PBEsol run on Al4InN2P3 (space group #160) finished: V/N = 17.2 Å³ per atom
PET-OMat-S+D3(BJ) (machine-learned potential) run on B2Cl3I3 (space group Pm), at 4.5 GPa finished: V/N = 25.0 Å³ per atom
r2SCAN run on Au3Pd5Pt4 (space group #8) finished: V/N = 15.6 Å³ per atom
r2SCAN run on Mg2CdS3 (space group Cc) finished: V/N = 23.5 Å³ per atom
r2SCAN+D3(BJ)-ATM run on Ga5Pd (space group #189) finished: V/N = 16.4 Å³ per atom; vs expt.: Ga5Pd (I4/mcm): volume = 17.33 Å³/atom (diffraction)
r2SCAN run on PdRh3 (space group #187) finished: V/N = 14.1 Å³ per atom
LDA run on orthorhombic Br3CsPb, ε_[100] = -1.2%, uniaxial finished: V/N = 34.1 Å³ per atom; vs expt.: unstrained Br3CsPb (Pnma): volume = 39.66 Å³/atom (293 K, diffraction)
r2SCAN run on Ti2Ag (space group I4/mmm) finished: V/N = 17.1 Å³ per atom
r2SCAN run on InBi3Ta4O16 (space group P1) finished: V/N = 13.2 Å³ per atom
optB88-vdW run on AgAlInZr (space group #47) finished: V/N = 19.5 Å³ per atom
PET-OMat-S (machine-learned potential) run on C49 Si2Zr, at a pressure of 6 GPa finished: V/N = 16.1 Å³ per atom; vs expt.: Si2Zr (Cmcm) at ambient pressure: volume = 16.71 Å³/atom (diffraction)
HSE06 run on Cu4HfLi (space group #216) finished: V/N = 14.0 Å³ per atom
PBEsol run on B2PtRh (space group #22) (remark: doubtful: it relaxed to a cell whose proportions differ from the given one's by over 8%) finished: V/N = 13.2 Å³ per atom
PET-OMAD-S (machine-learned potential) run on As4PdSr3 (space group #71) finished: V/N = 26.4 Å³ per atom
PET-OMAD-S (machine-learned potential) run on AgAu2ISe3Te (space group #8), ε_[001] = +1.5%, uniaxial finished: V/N = 27.2 Å³ per atom
r2SCAN+D3(BJ) run on InSbSeTe2 (space group #12), ε_[010] = +1%, uniaxial finished: V/N = 30.5 Å³ per atom
r2SCAN run on BeCdSe2 (space group #115) finished: V/N = 22.5 Å³ per atom
vdW-DF3-opt1 run on LaNi3Si (space group #99) finished: V/N = 15.5 Å³ per atom
PET-OMAD-S (machine-learned potential) run on InAl4SbAs4 (space group Imm2), at 6 GPa finished: V/N = 22.9 Å³ per atom
vdW-DF run on Ga2Rh2Sn (space group #164) finished: V/N = 18.9 Å³ per atom
r2SCAN+rVV10+SOC run on Ta2Pd (space group P4/nmm), at 2 GPa finished: V/N = 16.6 Å³ per atom
LDA run on Au (space group Fm-3m) finished: V/N = 16.6 Å³ per atom; vs expt.: volume = 16.96 Å³/atom (diffraction)
LDA run on fluorite-type LaH2 (space group Fm-3m), +3% biaxial strain in the (110) plane finished: V/N = 14.8 Å³ per atom; vs expt.: unstrained LaH2 (Fm-3m): volume = 15.17 Å³/atom (diffraction)
r2SCAN run on Au2Cu (space group #129) finished: V/N = 15.5 Å³ per atom
r2SCAN run on Co3Fe2Sn (space group #164) finished: V/N = 12.7 Å³ per atom
MACE-MPA-0 (machine-learned potential) run on Ta3MoSi2 (space group Fmm2) finished: V/N = 15.5 Å³ per atom
PBEsol run on BiP2RbZn4 (space group #166) finished: V/N = 22.9 Å³ per atom
MACE-MPA-0 (machine-learned potential) run on F6InNaSr (space group #149) finished: V/N = 16.8 Å³ per atom
rVV10 run on AuCaO2 (space group #12) finished: V/N = 14.5 Å³ per atom
r2SCAN run on OSr (space group #194) finished: V/N = 17.0 Å³ per atom; vs expt.: OSr (Fm-3m): volume = 14.99 Å³/atom (diffraction)
PBEsol run on O8SiZr3 (space group #121) finished: V/N = 10.6 Å³ per atom
PET-OMAD-S (machine-learned potential) run on BaSrCu4O4 (space group I-4m2) finished: V/N = 15.3 Å³ per atom